{"compound": "ordered PtSe₀.₁₂₅S₀.₈₇₅", "space_group": "P1, #1", "method": "WC", "remark": "doubtful: it includes the strain energy of another functional's geometry", "formation energy [eV per atom]": -0.4}
{"compound": "ordered AuCuAl₁.₅In₀.₅Te₄", "space_group": "C2, #5", "method": "vdW-DF3-opt2", "remark": "doubtful: it includes the strain energy of another functional's geometry", "formation energy [eV per atom]": -0.2}
{"compound": "ordered In₀.₂Ga₀.₈As₀.₈Sb₀.₂", "space_group": "Cm, #8", "method": "HSE06", "formation energy [eV per atom]": -0.4}
{"compound": "NbPtSi", "space_group": "Pnma, #62", "method": "OFR2", "remark": "doubtful: it includes the strain energy of another functional's geometry", "formation energy [eV per atom]": -0.8}
{"compound": "β-Sr₂SiO₄", "space_group": "P2₁/c, #14", "method": "HSE06", "formation energy [eV per atom]": -3.1, "observed": "formation enthalpy = -2329 kJ/mol (monoclinic)"}
{"compound": "InFeIr2O7", "space_group": "Imma", "method": "r2SCAN", "remark": "not the ground state; doubtful", "formation energy [eV per atom]": -1.2}
{"compound": "Ni₅SnSe₂", "space_group": "I4/mmm, #139", "system": "2D slab, 1-layer", "method": "SevenNet-0 (machine-learned potential)", "remark": "doubtful: it includes the strain energy of another functional's geometry", "formation energy [eV per atom]": -0.3}
{"compound": "Sr₂PdIn₂", "space_group": "C2/m, #12", "method": "LDA", "remark": "doubtful: it includes the strain energy of another functional's geometry", "formation energy [eV per atom]": -0.6}
{"compound": "ordered Hf₀.₅ZrTi₀.₅S₃O", "space_group": "C2, #5", "method": "HSE06", "formation energy [eV per atom]": -1.8}
{"compound": "Sr₂Cu₃O₅", "space_group": "Cmmm, #65", "method": "LDA", "remark": "doubtful: it includes the strain energy of another functional's geometry", "formation energy [eV per atom]": -1.8}
{"compound": "TiGa₂", "space_group": "I4₁/amd, #141", "method": "vdW-DF-cx", "remark": "doubtful: it includes the strain energy of another functional's geometry", "formation energy [eV per atom]": -0.5}
{"compound": "ordered Ba₀.₅Sr₀.₅CuGe₃", "space_group": "Amm2, #38", "method": "BEEF-vdW", "formation energy [eV per atom]": -0.3}
{"compound": "Ga₇Te₁₀", "space_group": "R32, #155", "method": "PBEsol", "formation energy [eV per atom]": -0.3, "observed": "formation enthalpy = -958 kJ/mol (relying on a tabulated enthalpy of Ga₂Te₃, at 298 K, by the electromotive force method)"}
{"compound": "Sr₂AlPbBi₄", "space_group": "Pmma, #51", "method": "r2SCAN", "formation energy [eV per atom]": -0.4}
{"compound": "TaNb₃C₅", "space_group": "Cm, #8", "method": "LDA", "remark": "doubtful: it includes the strain energy of another functional's geometry", "formation energy [eV per atom]": -0.1}
{"compound": "HfNbTi₂O₈", "space_group": "Cmmm, #65", "method": "AM05", "remark": "doubtful: it includes the strain energy of another functional's geometry", "formation energy [eV per atom]": -3.1}
{"compound": "SrNi₂Sb₂", "space_group": "P4/nmm, #129", "method": "LDA", "remark": "doubtful: it includes the strain energy of another functional's geometry", "formation energy [eV per atom]": -0.5}
{"compound": "HfS₂Cl₂", "space_group": "C2/m, #12", "method": "r2SCAN+D3(BJ)", "formation energy [eV per atom]": -1.7}
{"compound": "GaAlS₂Se", "space_group": "Cmc2₁, #36", "method": "MACE-MPA-0+D3(BJ) (machine-learned potential)", "formation energy [eV per atom]": -0.8}
{"compound": "Nb₃FeCu", "space_group": "Fmmm, #69", "method": "SevenNet-l3i5 (machine-learned potential)", "formation energy [eV per atom]": 0.1}
{"compound": "PbCd3Se4", "space_group": "I-42m", "method": "LDA", "remark": "doubtful: it includes the strain energy of another functional's geometry", "formation energy [eV per atom]": -0.4}
{"compound": "Ru₃Ir", "space_group": "P-6m2, #187", "method": "PBEsol", "formation energy [eV per atom]": 0.0}
{"compound": "La5YC3Se3", "space_group": "Cm", "method": "vdW-DF3-opt1", "formation energy [eV per atom]": -1.1}
{"compound": "ZnGa₂SiAs₄", "space_group": "I-42m, #121", "method": "r2SCAN", "formation energy [eV per atom]": -0.4}
{"compound": "Cs₂TaVCl₁₂", "space_group": "P2/m, #10", "method": "PBEsol", "formation energy [eV per atom]": -1.5}
{"compound": "Hf5Si4", "space_group": "P41212", "method": "PET-OMat-S (machine-learned potential)", "formation energy [eV per atom]": -0.8}
{"compound": "TlCoBiCl6", "space_group": "P312", "method": "r2SCAN+rVV10", "remark": "doubtful: it includes the strain energy of another functional's geometry", "formation energy [eV per atom]": -1.1}
{"compound": "ordered MgZnSi₀.₅Ge₀.₅O₄", "space_group": "Cm, #8", "method": "LAK", "remark": "doubtful: it includes the strain energy of another functional's geometry", "formation energy [eV per atom]": -2.3}
{"compound": "Hf3RuCu2", "space_group": "P4/mmm", "method": "r2SCAN", "formation energy [eV per atom]": -0.4}
{"compound": "ordered PuSb₀.₂₅P₀.₇₅", "space_group": "Pm-3m, #221", "method": "PBEsol", "formation energy [eV per atom]": -1.1}
{"compound": "ZrS2", "space_group": "R-3m", "system": "sheet, 1 layer", "method": "vdW-DF3-opt1", "formation energy [eV per atom]": -1.6}
{"compound": "Hf₂Cu₃Ga", "space_group": "Fmmm, #69", "method": "r2SCAN", "formation energy [eV per atom]": -0.3}